Computed values

formula	symmetry	functional	result	observed
TaSe2	Fmm2, No. 42	r2SCAN+rVV10	highest spin moment in any atom-centred sphere 0.40 Bohr magnetons	-
Ni2Pt3Cu3	Immm, No. 71	DFT (r2SCAN)	highest spin moment in any atom-centred sphere 0.85 Bohr magnetons	-
MoFeAl	I4mm, No. 107	DFT (r2SCAN)	highest spin moment in any atom-centred sphere 1.85 Bohr magnetons	-
Ag2NiGeS4	P1, No. 1	DFT (r2SCAN)	highest spin moment in any atom-centred sphere 1.34 Bohr magnetons	-
Ag2FeInO4	P-3m1, No. 164	r2SCAN+U	highest spin moment in any atom-centred sphere 4.03 Bohr magnetons	-
MnAl3	Pmmn, No. 59	DFT (r2SCAN)	highest spin moment in any atom-centred sphere 2.80 Bohr magnetons	-
Nb2Co6B	Fm-3m	DFT (r2SCAN)	highest spin moment in any atom-centred sphere 0.67 Bohr magnetons	-
CsNiThSe3	P-1, No. 2	r2SCAN+rVV10	highest spin moment in any atom-centred sphere 0.90 Bohr magnetons	-
CsRb2CrH6	Fm-3m, No. 225	DFT (r2SCAN)	highest spin moment in any atom-centred sphere 2.13 Bohr magnetons	-
RhSnIrO6	P4_2nm, No. 102	DFT (r2SCAN)	highest spin moment in any atom-centred sphere 0.56 Bohr magnetons; total energy of the lowest non-AM ordering minus that of the lowest AM ordering -1.9 meV per magnetic atom	-
Ba7AgBi2O2	I4/mmm, No. 139	r2SCAN+rVV10	highest spin moment in any atom-centred sphere 0.34 Bohr magnetons	-
KBa4U3O12	Im-3m, No. 229	r2SCAN+U	highest spin moment in any atom-centred sphere 0.82 Bohr magnetons	-
Zr2CoRh	Pmc2_1, No. 26	DFT (r2SCAN)	highest spin moment in any atom-centred sphere 0.83 Bohr magnetons; total energy of the lowest non-AM ordering minus that of the lowest AM ordering -18 meV per magnetic atom	-
AgCrSnS3	Cmcm, No. 63	DFT (r2SCAN)	highest spin moment in any atom-centred sphere 2.75 Bohr magnetons; mean spin splitting ⟨ΔE_s⟩ of the filled bands (topmost 1 eV) 0.037 eV; mean spin splitting ⟨ΔE_s⟩ of the empty bands (lowest 1 eV) 0.037 eV; total energy of the lowest non-AM ordering minus that of the lowest AM ordering -0.1 meV per magnetic atom	-
Mg14CrZn	P-6m2, No. 187	DFT (r2SCAN)	highest spin moment in any atom-centred sphere 4.10 Bohr magnetons	-
Zr2V3Pt	P6_3/mmc, No. 194	DFT (r2SCAN)	highest spin moment in any atom-centred sphere 0.77 Bohr magnetons	-
CoIr3	Pmmm, No. 47	DFT (r2SCAN)	highest spin moment in any atom-centred sphere 1.87 Bohr magnetons	-
Cr4Mn2Ga3C3	C2/c	DFT (r2SCAN)	highest spin moment in any atom-centred sphere 2.71 Bohr magnetons; total energy of the lowest non-AM ordering minus that of the lowest AM ordering -59 meV per magnetic atom	-
AgNiSe2	P6_3/mmc, No. 194	DFT (r2SCAN)	highest spin moment in any atom-centred sphere 0.80 Bohr magnetons; mean spin splitting ⟨ΔE_s⟩ of the filled bands (topmost 1 eV) 0.005 eV; mean spin splitting ⟨ΔE_s⟩ of the empty bands (lowest 1 eV) 0.007 eV; maximum spin polarisation of the current 0.0 %; total energy of the lowest non-AM ordering minus that of the lowest AM ordering -1.5 meV per magnetic atom	-
CaCoAgGe	P4/nmm, No. 129	DFT (r2SCAN)	highest spin moment in any atom-centred sphere 0.31 Bohr magnetons	-
Y2Co3CuGe4	P-4m2, No. 115	DFT (r2SCAN)	highest spin moment in any atom-centred sphere 1.57 Bohr magnetons	-
TlCoF3	Pm-3m	r2SCAN+U	highest spin moment in any atom-centred sphere 2.65 Bohr magnetons	-
MgCoGa	I4mm, No. 107	DFT (r2SCAN)	highest spin moment in any atom-centred sphere 1.23 Bohr magnetons	-
RaSrCuO3	C2/m, No. 12	r2SCAN+U	highest spin moment in any atom-centred sphere 0.51 Bohr magnetons	-
Ce2AlGe6	C2/m, No. 12	DFT (r2SCAN)	highest spin moment in any atom-centred sphere 0.98 Bohr magnetons; total energy of the lowest non-AM ordering minus that of the lowest AM ordering -0.6 meV per magnetic atom	-
BiMnVO5	P-1, No. 2	r2SCAN+U	highest spin moment in any atom-centred sphere 4.03 Bohr magnetons; total energy of the lowest non-AM ordering minus that of the lowest AM ordering -2.5 meV per magnetic atom	-
Eu2Ge2Se5	P2_1/c, No. 14	r2SCAN+rVV10	highest spin moment in any atom-centred sphere 6.85 Bohr magnetons; mean spin splitting ⟨ΔE_s⟩ of the filled bands (topmost 1 eV) 0.001 eV; mean spin splitting ⟨ΔE_s⟩ of the empty bands (lowest 1 eV) 0.010 eV; total energy of the lowest non-AM ordering minus that of the lowest AM ordering 0.6 meV per magnetic atom	ordered moment 7 μB (for Eu, 2.2 K, saturation magnetisation at 5.5 T)
SrCo2(AsO4)2	P-1, No. 2	r2SCAN+U	highest spin moment in any atom-centred sphere 2.58 Bohr magnetons	-
CsTlTcCl6	P-31c, No. 163	r2SCAN+rVV10	highest spin moment in any atom-centred sphere 2.04 Bohr magnetons	-
AgCoF6	P-1, No. 2	r2SCAN+U+rVV10	highest spin moment in any atom-centred sphere 2.97 Bohr magnetons	-
In2VF6	P2_1/c, No. 14	r2SCAN+U	highest spin moment in any atom-centred sphere 1.52 Bohr magnetons; total energy of the lowest non-AM ordering minus that of the lowest AM ordering -25 meV per magnetic atom	-
Y4Sc3	C2/m, No. 12	DFT (r2SCAN)	highest spin moment in any atom-centred sphere 0.69 Bohr magnetons	-